Relaxed structures from a DFT study of Cu on In's site in InN (P63mc)

They can include metastable forms and reference structures, such as a clean host or a free molecule. Learned potentials proposed many of the starting structures, and made any amorphous part.

A periodic cell (CuIn35N36, charge -2), relaxed in DD-RSH-CAM:
72
Lattice="10.6423 0 0 5.3212 9.2165 0 0 0 11.4437" pbc="T T T"
N 10.671 2.036 2.083
N 3.561 2.047 2.162
N 7.104 2.045 2.153
N 5.327 5.119 2.164
N 8.876 5.116 2.154
N 12.425 5.121 2.155
N 7.104 8.184 2.162
N 10.647 8.191 2.159
N 14.195 8.187 2.155
In 1.766 1.03 2.818
In 5.332 1.024 2.845
In 8.909 1.036 2.799
In 3.549 4.093 2.848
In 7.105 4.091 2.842
In 10.652 4.058 2.801
In 5.325 7.17 2.848
In 8.873 7.16 2.845
In 12.423 7.165 2.842
N 1.786 1.024 5.002
N 5.328 1.026 5.021
N 8.878 1.027 4.988
N 3.554 4.096 5.023
N 7.102 4.098 5.017
N 10.65 4.097 4.989
N 5.33 7.173 5.023
N 8.875 7.171 5.022
N 12.423 7.17 5.019
In 3.549 2.045 5.716
In 7.112 2.046 5.704
In 10.652 2.05 5.689
In 5.329 5.123 5.71
In 8.885 5.118 5.704
In 12.415 5.119 5.707
In 7.104 8.204 5.716
In 10.65 8.195 5.714
In 14.196 8.205 5.706
N 3.538 2.042 7.891
N 7.099 2.046 7.875
N 10.641 2.05 7.851
N 5.322 5.121 7.882
N 8.874 5.119 7.876
N 12.41 5.116 7.879
N 7.097 8.206 7.891
N 10.644 8.192 7.886
N 14.19 8.199 7.878
In 1.746 1.04 8.622
In 5.322 1.027 8.58
In 8.884 1.035 8.603
In 3.543 4.095 8.574
In 7.099 4.094 8.571
In 10.639 4.076 8.607
In 5.321 7.173 8.574
In 8.866 7.165 8.581
In 12.421 7.165 8.579
N 8.916 1.053 10.75
N 3.553 4.101 10.744
N 7.095 4.101 10.741
N 5.325 7.171 10.743
N 5.319 1.037 10.752
N 1.712 1.067 10.79
N 10.645 4.047 10.756
N 8.861 7.172 10.752
N 12.427 7.167 10.75
In 3.518 2.049 11.431
In 7.136 2.043 11.418
Cu 10.698 2.027 11.438
In 5.325 5.125 11.433
In 8.897 5.098 11.419
In 12.393 5.097 11.421
In 7.085 8.229 11.432
In 10.648 8.195 11.426
In 14.205 8.234 11.421

A periodic cell (CuIn35N36, charge +2), relaxed in DD-RSH-CAM with forces of up to 1.23 eV/Å left:
72
Lattice="10.6423 0 0 5.3212 9.2165 0 0 0 11.4437" pbc="T T T"
N 11.072 1.851 1.049
N 3.57 2.027 2.088
N 7.102 2.058 2.111
N 5.327 5.116 2.122
N 8.862 5.109 2.11
N 12.437 5.09 2.115
N 7.122 8.189 2.076
N 10.675 8.172 2.123
N 14.228 8.193 2.116
N 10.792 1.94 2.156
In 5.34 1.007 2.804
In 3.574 4.072 2.821
In 7.088 4.099 2.829
In 5.356 7.156 2.814
In 8.887 7.164 2.798
In 12.452 7.151 2.8
In 8.627 0.889 2.946
In 2.08 0.847 3
In 10.64 4.397 2.953
N 5.346 1.012 4.97
N 8.899 1.017 5.031
N 3.578 4.072 4.985
N 7.115 4.089 4.984
N 10.666 4.084 5.034
N 5.361 7.16 4.978
N 8.896 7.162 4.965
N 12.45 7.155 4.964
N 1.821 1 5.074
In 10.684 2.031 5.726
In 3.605 2.051 5.737
In 7.093 2.061 5.701
In 5.343 5.113 5.685
In 8.859 5.127 5.703
In 12.479 5.122 5.698
In 7.125 8.146 5.736
In 14.227 8.148 5.693
In 10.676 8.178 5.672
N 7.098 2.038 7.847
N 8.871 5.115 7.847
N 12.455 5.111 7.846
N 10.67 8.169 7.84
N 14.214 8.153 7.843
N 3.563 2.025 7.888
N 10.678 2.023 7.909
N 5.334 5.104 7.856
N 7.117 8.176 7.885
In 5.342 0.991 8.543
In 8.855 0.977 8.486
In 7.105 4.083 8.545
In 10.668 4.125 8.49
In 8.902 7.157 8.548
In 12.438 7.152 8.549
In 1.812 0.99 8.611
In 3.57 4.078 8.553
In 5.342 7.146 8.554
N 5.324 0.995 10.712
N 8.827 0.999 10.653
N 3.551 4.038 10.728
N 7.1 4.09 10.716
N 10.635 4.154 10.656
N 12.462 7.144 10.722
N 5.372 7.189 10.729
N 8.893 7.18 10.716
Cu 10.105 2.36 10.889
In 3.516 1.969 11.346
In 7.147 8.274 11.332
In 7.074 2.038 11.371
In 5.33 5.116 11.399
In 8.861 5.147 11.371
In 12.419 5.085 11.373
In 10.684 8.167 11.391
In 14.227 8.205 11.375
